Calculated properties

According to GGA-PBE, CaCu$_2$AlSe$_4$ in I$\bar{4}$2m has a ΔH$_f$ of -0.76 eV atom⁻¹. At the HSE level, Tl$_3$GeTe$_3$ in R$\bar{3}$ shows a calculated band gap of 1.05 eV. At the r2SCAN+rVV10 level, ZrPtGe in Pnma shows a ρ$_{calc}$ of 11.71 g/cm^3, a formation energy with respect to competing phases of 28 meV atom⁻¹, a crystal binding energy relative to isolated atoms of 6.47 eV atom⁻¹ and a D(E$_F$) of 0.067 per eV per atom. According to r²SCAN, Cs$_2$CoSiO$_5$ in Aem2 has a ρ$_{calc}$ of 4.01 g/cm^3, a formation energy with respect to competing phases of 97 meV atom⁻¹ and a crystal binding energy relative to isolated atoms of 4.76 eV atom⁻¹. According to HSEsol, stannite Cu$_2$HgSiTe$_4$ has a magnetic moment of 0.00 μ_B/atom. At the r²SCAN level, Ti$_2$CuBe$_3$ in R$\bar{3}$m shows a maximum on-site magnetic moment of 0.86 μ_B, a magnetic polarization J of 0.39 T, a modulus of the electron spin polarization P(E$_F$) of 7 % and a ferromagnetic stabilization energy relative to the lowest competing magnetic order of 70 meV per magnetic atom. In experiments on TiBe1.5Cu0.5 (alloy, Fd-3m), the saturation moment per atom is 0.08 μB (from spontaneous magnetization). According to HSE, CsKAgSb in Pnma has a calculated lowest direct bandgap of 1.52 eV. At the HSE level, Lu$_2$Ge$_2$O$_7$ in C2/m shows a ΔH$_f$ of -2.69 eV atom⁻¹. At the r²SCAN level, VCr$_2$Si in Fm$\bar{3}$m shows a ρ$_{calc}$ of 6.15 g/cm^3, a formation energy with respect to competing phases of -28 meV atom⁻¹, a crystal binding energy relative to isolated atoms of 4.42 eV atom⁻¹ and a D(E$_F$) of 0.10 per eV per atom. According to r2SCANh, Ba$_3$PbO$_5$ in P4/mmm has a calculated lowest direct bandgap of 2.28 eV, a ρ$_{calc}$ of 6.90 g/cm^3 and a formation energy with respect to competing phases of 27 meV atom⁻¹. According to r2SCAN+rVV10, AgInSe$_2$ in Ibam has a V/N of 24.5 A^3/atom. As measured, AgInSe2 (I-42d) has a volume of 27.00 Å³/atom (diffraction). According to GGA-PBE, TaMoS in P4/nmm has a ΔH$_f$ of -0.35 eV atom⁻¹. According to PBE force theorem, cubic perovskite KNiF$_3$ (transition: Néel) has a paramagnetic Curie temperature θ$_p$ (force theorem) of -638 K, a spin-wave bandwidth (magnetic force theorem) of 238 meV and a spin-wave velocity c from force-theorem calculations of 84.2 km s⁻¹. In the lab, it shows a Curie-Weiss temperature of -851 K (fit above 650 K). According to r²SCAN, K$_2$IrO$_2$ in I4/mmm has a ρ$_{calc}$ of 5.00 g/cm^3 and a crystal binding energy relative to isolated atoms of 3.86 eV atom⁻¹. According to r2SCAN+D4, LiOH·2H$_2$O in P1 has a V/N of 7.0 A^3/atom. At the GGA-PBEsol level, Bi3NF6 in Pbcm (compare: mixture) shows a volume calculated with the PBEsol functional of 14.73 A^3/atom and a formation energy calculated with the PBEsol functional of -1.846 eV atom⁻¹. According to r²SCAN, heazlewoodite (Ni$_3$S$_2$) has a modulus of rigidity (G) of 62 GPa and a Young's modulus of 162 GPa. At the GGA-PBE level, rhombohedral Ni$_3$Se$_2$ in R32 shows a calculated band gap of 0.00 eV. At the optB86b-vdW level, SrSn2Cl6 in P31m shows a V/N of 25.4 A^3/atom. At the the Bethe-Salpeter equation (on r2SCAN's bands, from HSE06's gap) level, Y$_6$PtI$_{10}$ in P$\bar{1}$ (gap: HSE06) shows an energy of the lowest optically active exciton (with E$_g$ from HSE06) of 1.04 eV. At the r2SCAN+U level, RuVO$_2$F$_6$ in P2$_1$ shows a maximum on-site magnetic moment of 1.25 μ_B, a magnetic polarization J of 0.00 T and a ferromagnetic stabilization energy relative to the lowest competing magnetic order of -188.2 meV per magnetic atom. At the GGA-PBE level, ErPd2Si in Pnma shows a modulus of rigidity (G) of 51.6 GPa and a Young's modulus of 137 GPa. According to r²SCAN, CaY$_2$H$_4$ in P$\bar{3}$m1 has a ρ$_{calc}$ of 3.34 g/cm^3, a formation energy with respect to competing phases of 111 meV atom⁻¹, a crystal binding energy relative to isolated atoms of 3.38 eV atom⁻¹ and a D(E$_F$) of 0.30 per eV per atom. At the r2SCAN+U level, Mn$_3$O$_4$(OH)$_2$ in C2 shows a V/N of 8.7 A^3/atom. At the HSE level, CsNaGe$_2$Cl$_6$ in Fm$\bar{3}$m shows a calculated lowest direct bandgap of 1.14 eV. At the r2SCAN+rVV10 level, TlHgF$_3$ in Cmcm (without spin polarization) shows a calculated lowest direct bandgap of 2.08 eV. According to DD-RSH-CAM with spin-orbit coupling, MgCdS2 in F-43m has a calculated DD-RSH-CAM direct–fundamental gap difference E$_g$,dir − E$_g$ of 0.00 eV. At the r²SCAN level, SrGa2H2 in P-3m1 shows a V/N of 15.7 A^3/atom. When it is measured, the volume is 15.71 Å³/atom (diffraction). At the r²SCAN level, CuAl2PN4 in I-42m shows a Debye sound velocity of 5.82 km s⁻¹, a max. P-wave velocity V$_P$ over all directions of 10.14 km s⁻¹, a speed of the slowest acoustic mode in its slowest direction of 4.17 km s⁻¹, an acoustic impedance Z (polycrystal) of 40.2 MRayl and a Cahill–Watson–Pohl κ$_L$,min at T = 300 K of 1.61 W/(m K). At the r²SCAN level, KPH2 in P21/m shows a V/N of 20.2 A^3/atom. According to GGA-PBE, ErNiGe2 in Immm (remark: 4f moments left out) has a magnetic moment of 0.00 μ_B/atom. According to r²SCAN, LiFe$_5$O$_8$ in P1 has a ΔH$_f$ of -1.65 eV atom⁻¹.